r2SCAN+SOC gives rhombohedral ScAu2Ga4 in R-3m, No. 166 a N(E) within ~0.2 eV of EF of 0.270 states/eV per atom.
PET-OMat-S (machine-learned potential) predicts that rhombohedral B5P3AsSb in R3m, No. 160 has a volume of 13.5 Å³ per atom.
DFT (PBEsol) predicts that monoclinic Fe5Ga in C2/m, No. 12 (+1.6% uniaxial strain along [010]) (remark: without LO-TO splitting) has a highest Γ-point phonon frequency of 332 cm^-1.
hybrid DFT (HSE06) predicts that rhombohedral Al2Ni3As in R-3m, No. 166 (on the lattice of Mg2Ni3As) has a calculated bandgap of 0.00 eV.
DFT (LDA) gives h-BN (started as P63/mmc) a heat of formation of -1.51 eV atom⁻¹. Experimentally, it has a formation enthalpy of -254.4 kJ/mol, or -1.318 eV/atom (hexagonal, 298 K).
DFT (PBEsol) gives BaAgBiS3 in P21/m an average electron effective mass of 0.37 m₀.
DFT (r2SCAN) predicts that orthorhombic Sr3Ga2SnGe in Imm2, No. 44 has a heat of formation of -0.70 eV atom⁻¹.
sX-LDA gives 2H-GaP (+1.5% biaxial strain in the (11-20) plane) a calculated lowest direct band-gap energy E_dir of 1.745 eV. In the lab, GaP (P63mc) shows a band gap of 2.19 eV (nanostructure, film, 10 K, photoluminescence excitation).
DFT (r2SCAN) predicts that hexagonal-diamond Ge in P63/mmc, No. 194 (+4.5% shear strain between [0001] and [11-20]) has a strain energy per atom of 6.421 meV per atom and a shear stress of 1.985 GPa.
DFT (PBEsol) predicts that tetragonal BaRu2BP in I4mm, No. 107 has a lowest optical phonon frequency at Γ (imaginary shown as negative) of 80.36 cm^-1, an e-ph resistivity at room temperature (I ∥ ab) of 16.07 μΩ·cm, a c-axis ρe-ph at room temperature of 35.03 μΩ·cm, an electron-phonon coupling parameter of 0.147 and a mean free path of electrons at room temperature of 17.87 nm.
HSE03 predicts that Co2ZrGe2 in I4/mmm (-0.8% biaxial strain in the (110) plane) has a calculated bandgap of 0.00 eV.
DFT (r2SCAN) predicts that trigonal TaZrC in P3m1, No. 156 has a density ρ of 10.28 g/cm³, a mean nearest-neighbour (NN) spacing of 2.232 angstrom, an a-axis lattice constant of 3.199 angstrom, a lattice parameter c of 5.180 angstrom and a ⟨dNN⟩ (Ta site, 3-fold coordination) of 2.192 angstrom.
PET-OMAD-S (machine-learned potential) gives CaSe2 in C2/c a volume of 24.7 Å³ per atom.
DFT (PBEsol) gives MgAl2B2O7 in R32 a volume of 11.9 Å³ per atom.
DFT (r2SCAN) predicts that tetragonal AlNbO4 in I41md, No. 109 has a heat of formation of -3.10 eV atom⁻¹.
MACE-MPA-0 (machine-learned potential) gives cubic TiCr2Mn in F-43m, No. 216 (remark: without LO-TO splitting) a highest Γ-point phonon frequency of 252 cm^-1.
PET-OMat-S (machine-learned potential) gives tetragonal WMoPt2 in P4/mmm, No. 123 (on the lattice of WMoRh2) (remark: without LO-TO splitting) a highest Γ-point phonon frequency of 233 cm^-1.
DFT (PBEsol) predicts that Cs2KRbAu2P2 in Pm (at 8 GPa) has a volume of 25.1 Å³ per atom.
r2SCAN+D4 predicts that tetragonal Zn2GaPN4 in I-4, No. 82 (+3% biaxial strain in the (001) plane) has a strain energy per atom of 14.22 meV per atom and a mean in-plane stress (negative in compression) of 7.000 GPa.
DFT (r2SCAN) gives trigonal MgScTa in P3m1, No. 156 a volume of 21.0 Å³ per atom.
PBEsol+D3 predicts that monoclinic Sr6AsP3 in Cm, No. 8 has a calculated bandgap of 0.56 eV.
optB88-vdW predicts that monoclinic Ba4TeSI2 in P2/m, No. 10 has a heat of formation of -1.87 eV atom⁻¹.
N12 gives tetragonal CaTaO3 in P4/mbm, No. 127 a calculated bandgap of 0.00 eV.
PET-MAD-S 1.6 (machine-learned potential) predicts that monoclinic Sn2SiGe5 in Cm, No. 8 (+3% biaxial strain in the (001) plane) has a lowest optical phonon frequency at Γ (imaginary shown as negative) of 57.15 cm^-1.